[DFT-HSE06] C8H12Cl3N5Os (C2/c): calculated direct band gap = 3.32 eV, calculated E_gap with SO coupling = 3.26 eV, calculated lowest direct energy gap with spin–orbit effects = 3.26 eV
[DFT-HSE06] Rb2HgV2O7 (R-3m): calculated direct band gap = 4.69 eV, calculated E_gap with SO coupling = 4.53 eV, calculated lowest direct energy gap with spin–orbit effects = 4.62 eV
[DFT-HSE06] SmYS2I2 (Pmm2) (remark: 4f levels left out): calculated direct band gap = 3.53 eV, calculated E_gap with SO coupling = 3.35 eV, calculated lowest direct energy gap with spin–orbit effects = 3.35 eV
[GW (G0W0@r2SCAN)] α-Hf2O(PO4)2: calculated direct band gap = 8.26 eV, QP weight at the VBM = 0.79, Z_CBM = 0.83, calculated E_gap with SO coupling = 8.04 eV, calculated lowest direct energy gap with spin–orbit effects = 8.24 eV
[DFT-HSE06] Tl2BeSnSe4 (I-4): calculated direct band gap = 2.41 eV, calculated E_gap with SO coupling = 1.76 eV, calculated lowest direct energy gap with spin–orbit effects = 2.24 eV
[DFT-HSE06] LiGaCr4Se8 (F-43m): calculated direct band gap = 0.88 eV
[r2SCAN+rVV10] Na3SnCl6 (R3): calculated direct band gap = 0.51 eV, calculated E_gap with SO coupling = 0.43 eV
[DFT-HSE06] Li2CaRuCl8 (P-1): calculated direct band gap = 1.97 eV
[DFT-HSE06] Gd2SnAt2 (P-3m1): calculated direct band gap = 0.29 eV
[DFT-HSE06] MnSi3P3 (P21): calculated direct band gap = 0.82 eV
[DFT-HSE06] LiTlCdO3 (P21/m): calculated direct band gap = 1.45 eV, calculated E_gap with SO coupling = 1.45 eV, calculated lowest direct energy gap with spin–orbit effects = 1.45 eV
[DFT-HSE06] SrAg2ScF8 (P-1): calculated direct band gap = 0.70 eV
[r2SCAN+rVV10] Ba2ZnHfTe5 (Cmc21): calculated direct band gap = 0.53 eV, calculated E_gap with SO coupling = 0.23 eV
[DFT-HSE06] (NH4)2CuBr4·2H2O (P42/mnm): calculated direct band gap = 3.07 eV
[DFT-HSE06] LaYSe3 (Pmmn): calculated direct band gap = 1.16 eV, calculated E_gap with SO coupling = 1.13 eV
[DFT-HSE06] YbCmS3 (Cmcm): calculated direct band gap = 1.86 eV
[DFT-HSE06] Nd2USe5 (Pnma) (remark: 4f levels left out): calculated direct band gap = 1.43 eV
[DFT-HSE06] PbNi2F9 (C2): calculated direct band gap = 1.34 eV, calculated E_gap with SO coupling = 1.33 eV
[DFT-HSE06] NH4(H3PO4)(H2PO4) (P21/c): calculated direct band gap = 7.60 eV, calculated E_gap with SO coupling = 7.60 eV
[r2SCAN+rVV10] RbCaBiI6 (P312): calculated direct band gap = 3.17 eV, calculated E_gap with SO coupling = 2.06 eV
[DFT-HSE06] LaZnB5O10 (P21/c): calculated direct band gap = 7.22 eV, calculated E_gap with SO coupling = 7.13 eV
[DFT-HSE06] TlTcF6 (R-3m): calculated direct band gap = 1.91 eV
[r2SCAN+rVV10] scheelite-type NH4ReO4: calculated direct band gap = 4.63 eV, calculated E_gap with SO coupling = 4.59 eV
[DFT-HSE06] scheelite-type NaGdW2O8 (I-4): calculated direct band gap = 5.50 eV, calculated E_gap with SO coupling = 5.37 eV
[r2SCAN+rVV10] K4ZnP2 (R-3m): calculated direct band gap = 1.38 eV
[DFT-HSE06] CsKSn2Bi2 (P3m1): calculated direct band gap = 0.28 eV, calculated E_gap with SO coupling = 0.15 eV, calculated lowest direct energy gap with spin–orbit effects = 0.21 eV
[DFT-HSE06] ZnCoFe4O8 (R3m): calculated direct band gap = 2.59 eV
[DFT-HSE06] GeSe (Cmcm): calculated direct band gap = 1.13 eV, calculated E_gap with SO coupling = 0.78 eV [measured: GeSe (Pnma): smallest direct gap 1.15 eV (single crystal, room-temperature absorption); GeSe (orthorhombic): band gap 1.2 eV (approximate value)]
[DFT-HSE06] Lu3CuO6 (P-1): calculated direct band gap = 2.34 eV, calculated E_gap with SO coupling = 1.82 eV
[DFT-HSE06] FeRe2O8 (C2/m): calculated direct band gap = 2.27 eV, calculated E_gap with SO coupling = 2.00 eV
[DFT-HSE06] Cs2Dy2HfS6 (C2/m) (remark: 4f levels left out): calculated direct band gap = 3.24 eV, calculated E_gap with SO coupling = 2.84 eV, calculated lowest direct energy gap with spin–orbit effects = 3.22 eV
[DFT-HSE06] Ba(PF6)2 (P1): calculated direct band gap = 10.07 eV, calculated E_gap with SO coupling = 10.04 eV